DFT results

crystal	space group	case	theory	remark	result	measured
Sc8N5	R-3m	-	r2SCAN+rVV10	-	formation energy -1.72 eV/atom	-
1T-tin diselenide	P-3m1	(0001)-oriented surface	r2SCAN+rVV10	-	ionization potential 6.33 eV	-
BiSnLa	Cmcm	-	r2SCAN+rVV10	-	formation energy -0.80 eV/atom	-
Cu6ZrSi2	P4/mmm	(111)-oriented surface	RPBE	-	work function 4.24 eV	-
V5Ge3	P63/mcm	-	r2SCAN+rVV10	-	formation energy -0.40 eV/atom	V5Ge3 (tetragonal, I4/mcm): formation enthalpy -331.8 kJ/mol (298 K)
Co5Y2B4	Fmmm	(133)-oriented surface	DFT (r2SCAN)	-	surface energy 2.27 J/m2	-
GaMnNd2O6	P21/c	-	DFT (r2SCAN)	4f moments left out; the magnetic order is undecided	magnetic moment 0.40 μB/atom	GaMnNd2O6 (alloy, Pnma): saturation moment per atom 0.608 μB (5 K, magnetometry in a 5 T field)
LuTaO4	P2/c	interstitial Lu	r2SCAN, against HSE06's band edges	-	defect's donor level, below the conduction-band bottom 0.96 eV; defect's acceptor level, above the valence-band top 5.06 eV; defect's deepest level, from the nearer band edge 1.66 eV	-
HgCuAgGeTe4	I-4	(213)-oriented surface	DFT (r2SCAN)	-	surface energy 0.34 J/m2	-
InLaO	P4/nmm	-	DFT (r2SCAN)	-	formation energy -2.24 eV/atom	-
trititanium pentoxide (Ti3O5)	Cmcm	double counting: following, kelvin: 600	r2SCAN+DMFT at 600 K	-	magnetic ions' share of the states at the poorer edge of the gap by DMFT, taken as 0 if there is no gap or a wide band sets it 0.00 %	-
Hf4O	Cmce	(011)-oriented surface	r2SCAN+rVV10	-	surface energy 2.44 J/m2	-
SnZrO3	R-3	-	DFT (r2SCAN)	-	bulk modulus 30 GPa	-
MgCa2Sr	P4mm	-	DFT (r2SCAN)	-	formation energy -0.02 eV/atom	-
Ga4Pd6Sr	P-6m2	(20-21)-oriented surface, slab: large	RPBE	-	adsorption energy of S by RPBE -1.22 eV	-
Ni16GeP5	P-1	(10-1)-oriented surface, NM calculation	DFT (r2SCAN)	-	surface energy 1.90 J/m2	-
Sn2Ag5	C2/m	-	DFT (r2SCAN)	-	formation energy 0.09 eV/atom	-
Ni2V8O15	C2/c	-	r2SCAN+U	-	formation energy -2.29 eV/atom	-
Zn4Pt4La3	Immm	-	DFT (r2SCAN)	-	volume 20.4 Å³/atom	-
TiNiTeO6	P42nm	-	r2SCAN+U	-	volume 10.8 Å³/atom	-
TiCdLi2O4	P4122	-	hybrid DFT (HSE06)	-	theoretical least direct gap 4.57 eV	-
AlTi2Sb3	P-4m2	-	DFT (r2SCAN)	-	formation energy -0.41 eV/atom	-
In2TeSe2	I41md	-	r2SCAN+rVV10	-	theoretical band gap 1.77 eV	-
rhombohedral Sb	R-3m	-	DFT (r2SCAN)	-	shear modulus 25 GPa; Young's modulus 59 GPa	shear modulus 20.7 GPa (A7), Young's modulus 78 GPa (293 K)